First-principles data

NaLi2AgI4 in I-42m, -4.5% uniaxial strain along [110] / PBEsol / total (electronic + ionic) dielectric constant: 5.2
Ga₃SbNAs₃ in Amm2 / HSE06 / ΔH_f: 0.07 eV atom⁻¹
PtLaMgGe₂ in I4̄m2 / HSE06 / calculated bandgap energy: 0.00 eV
NbHfBN in R3m, lattice fixed to that of HfNbCN / PBEsol / DOS near E_F (about ±0.2 eV): 0.354 states/eV per atom / ⟨v_F⟩: 5.627 10⁵ m/s / direction-averaged Drude plasma frequency: 5.404 eV / free-carrier plasma energy in the ab plane: 5.336 eV / c-axis Drude plasma frequency: 5.538 eV / orientationally averaged ρλ figure of merit: 10.22 10⁻¹⁶ Ω m²
FeLuO₃ in R3̄c / PBEsol+SOC / DOS near E_F (about ±0.4 eV): 0.666 states/eV per atom / maximum local spin moment: 2.945 μB / maximum absolute local orbital moment: 0.067 μB; vs lab value: FeLuO3 (P63cm): ordered moment = 2.84 μB (for Fe, 6 K, neutron diffraction)
RuHfI₆ in P3̄1m, (0001) biaxial strain, ε = -1.5% / LDA / mean atomic volume: 32.3 Å³/atom
Ti₂NbSiC₄ in P3m1 / WC / calculated bandgap energy: 0.00 eV
Ni₄Pt in I4/m, under uniaxial strain of -4.5% in the [110] direction / r2SCAN / c: 3.683 Å / density ρ: 12.46 g/cm^3 / ⟨d_NN⟩: 2.435 Å / minimum distance from Pt to its nearest neighbors: 2.493 Å / longest Pt bond length in the first coordination shell: 2.587 Å / mean ε_trans: 1.699 %
SnAgTi₆ in P6̄m2 / HSE06 (remark: doubtful: the average over energy may be far from the value at the Fermi level itself, and can even change the other way) / DOS near E_F (about ±0.2 eV): 0.698 states/eV per atom
Ta₂GaAlO₈ in Cm / r2SCAN+D3(BJ) (remark: doubtful: it includes the strain energy of another functional's geometry) / ΔH_f: -2.94 eV atom⁻¹
Hf5Cd in P4/mmm / AM05 / ΔH_f: -0.01 eV atom⁻¹
B20 AlPt in P2₁3, under uniaxial strain of +2.4% in the [111] direction / r2SCAN-L / mean atomic volume: 14.8 Å³/atom
AlPO₂S₂ in P1 / SevenNet-0 (machine-learned potential) / lowest zone-centre optic mode frequency (negative when imaginary): 98.98 cm⁻¹
Cu₄RhFe in Amm2 / MACE-MPA-0 (machine-learned potential) / Hill-averaged shear modulus G_H: 48.18 GPa / Hill-averaged Young's modulus: 130.9 GPa / ν_VRH: 0.359 / polycrystalline longitudinal sound velocity: 4.903 km/s / v_t (polycrystal): 2.300 km/s / elastic-constant Debye temperature T_D: 331.7 K
Ga₂YLa in Amm2 / PBEsol / lowest zone-centre optic mode frequency (negative when imaginary): 85.90 cm⁻¹ / λ: 0.407 / electronic mean free path at room temperature: 3.397 nm
AlBi₂O₄F in C2/m / r2SCAN / total (electronic + ionic) dielectric constant: 38.3
Al₂CaB₂O₇ in R32, at 2 GPa / PBEsol / mean atomic volume: 12.9 Å³/atom
Ga₃GdO₆ in R3 / MGGAC / total magnetic moment per atom: 0.70 μB per atom
AlMn in Pm3̄m, (111) biaxial strain, ε = +2% / PBEsol / lowest zone-centre optic mode frequency (negative when imaginary): 318.5 cm⁻¹
ZnAuNiY in R3m, (0001) biaxial strain, ε = +1.5% / PBEsol / lowest zone-centre optic mode frequency (negative when imaginary): 86.89 cm⁻¹
Mo₂ZrHfSi₂ in I4mm / PET-MAD-S 1.6 (machine-learned potential) / Hill-averaged shear modulus G_H: 63.51 GPa / Hill-averaged Young's modulus: 168.7 GPa / c11: 213.0 GPa / c12: 193.1 GPa / c13: 80.34 GPa / c33: 342.1 GPa
Cu₃Zr₃SiGe₂ in P6̄2m / LDA / DOS near E_F (about ±0.2 eV): 0.513 states/eV per atom
AgHf in Pmma / LDA / DOS near E_F (about ±0.2 eV): 0.982 states/eV per atom / ⟨v_F⟩: 3.437 10⁵ m/s
HfZrTi2Ta4Ge4 in Amm2 / r2SCAN / mean atomic volume: 17.8 Å³/atom